AlB2N3 (Cm) was studied in HSE06, where its calculated band gap equals 4.0 eV.
Within HSE06, Zn2HgAsI3 (Pm) ((010) plane strained biaxially by +1.6%) is found to have a lattice parameter along the a axis of 7.341 Å, a cell parameter along the b axis of 4.461 Å, a c lattice constant of 7.827 Å, a mass per unit volume of 5.099 g/cm^3, an avg. NN distance r_NN of 2.569 Å and a minimum distance from Hg to its nearest neighbors of 2.510 Å.
Ag2InGaSeTe3 (P1) (at 6 GPa) was studied in r2SCAN (remark: without LO-TO splitting), where its maximum zone-center phonon frequency (no LO-TO splitting) equals 262 cm⁻¹.
GeSe2 (R-3m) (constrained to the PtSe2 lattice) was studied in r2SCAN-L, where its calculated band gap equals 0.0 eV. Experimentally, unstrained GeSe2 (amorphous) has an optical gap of 2.24 eV (298 K, approximate).
Within PBEsol+DMFT, Pd5Ag (P4/mmm) is found to have a maximum PM-phase persistent d-shell moment of 0.164 μ_B, a maximum short-time (τ = 0) d-shell moment of 0.744 μ_B and a ratio of the quasiparticle effective mass to the band mass of 1.266.
ZrNb2Se4Te2 (P3m1) was studied in r2SCAN+D3(BJ) (remark: without LO-TO splitting), where its maximum zone-center phonon frequency (no LO-TO splitting) equals 290 cm⁻¹.
Within MGGAC, In4BAs5 (R3m) (constrained to the Ga4BAs5 lattice) is found to have a calculated band gap of 0.0 eV.
Within r2SCAN+rVV10, Cd2Hg3S3Se2 (Imm2) is found to have an E_f of -0.5 eV per atom.
Rb2VI3F (Immm) was studied in HSE06, where its minimum optical phonon frequency ω_min at the Γ point (imaginary modes negative) equals 32.23 cm⁻¹.
Cd2Hg3Te5 (R3m) was studied in HSE06, where its calculated minimum direct energy gap equals 0.399 eV.
C2Ge7Si3 (P3m1) was studied in r2SCAN, where its minimum optical phonon frequency ω_min at the Γ point (imaginary modes negative) equals 50.56 cm⁻¹.
K2PdBr4 (I4/mmm) was studied in PBEsol (remark: without LO-TO splitting), where its maximum zone-center phonon frequency (no LO-TO splitting) equals 257 cm⁻¹. In experiments on K2PdBr4 (P4/mmm), the highest zone-centre phonon is 254 cm⁻¹ (powder, far-infrared spectrum).
Within SevenNet-0+D3(BJ) (machine-learned potential), Li2Al2Se3Te (C2) is found to have an E_f of -1.0 eV per atom.
BeZnGe2As4 (I-42m) was studied in HSE06, where its cell volume per atom equals 21 Å³/atom.
Ta5Hg (P4/mmm) was studied in HSE06 (remark: without LO-TO splitting), where its maximum zone-center phonon frequency (no LO-TO splitting) equals 165 cm⁻¹.
Within M08-HX, MgTe (Pmmn) is found to have a calculated band gap of 5.2 eV. Measurements on MgTe (F-43m) find a band gap of 3.6 eV.